DFT results

Calculations on FeCu2Al4 (R-3m) (R-3m order with 100% unlike pairs) with DFT-r2SCAN yield a mean atomic volume of 13.5 Å3/atom. Calculations on Ba₄SiGe₃ (Cm) (+1.6% [010] uniaxial strain) with AM05 yield a calculated bandgap of 0.00 eV. With DFT-HSE06, we obtain for MoWB (P4/mbm) a bulk modulus B of 340 GPa. Calculations on Ti₅Co (Cmmm) with PET-OMat-S (machine-learned potential) yield a lowest q = 0 optical phonon frequency ν_opt (minus sign if imaginary) of 82.20 cm^-1. With vdW-DF3-opt1, we obtain for Sc₄Rh₃Cu (P4/mmm) a formation energy per atom of -0.87 eV per atom. Calculations on CsNaMg₂P₂ (P4mm) with DFT-PBEsol yield a mean atomic volume of 26.3 Å3/atom. Calculations on C₃₂H₃₀O₈S₂ (P1̄) (pressure: 1 GPa) with rVV10 yield a lowest q = 0 optical phonon frequency ν_opt (minus sign if imaginary) of 40.28 cm^-1. Calculations on Y₂PdMn₃Ga₄ (P4̄m2) with HSE12 yield a mean atomic volume of 19.5 Å3/atom. Calculations on Sr₄MgZn₃Ge₄ (C2/c) with DFT-HSE06 (remark: doubtful: it includes the strain energy of another functional's geometry) yield a formation energy per atom of -0.55 eV per atom. Calculations on Sc₃RuGa₃Ge₂ (P6̄2m) with PBEsol+DMFT yield a largest lasting magnetic moment of any d shell in the paramagnetic regime of 0.000 μ_B, a largest unscreened (instantaneous) d-shell local moment of 1.438 μ_B and a quasiparticle mass renormalization of 1.020. Calculations on Ru₂CuAl₃ (P4/mmm) with DFT-r2SCAN yield a mean density of states in a window of roughly ±0.2 eV centred on EF of 0.302 states/eV per atom, a Hill shear modulus of 111.4 GPa, a Young's modulus (Voigt–Reuss–Hill average) of 278.2 GPa, a c11 of 322.8 GPa, a c12 of 123.0 GPa and a c13 of 110.3 GPa. Experiment gives unstrained BiO2 (C2/c) a volume of 13.98 Å³/atom (diffraction). With DFT-r2SCAN, we obtain for BiO2 (C2/c) (-1.5% biaxial strain in the (100) plane) a mean atomic volume of 14.0 Å3/atom.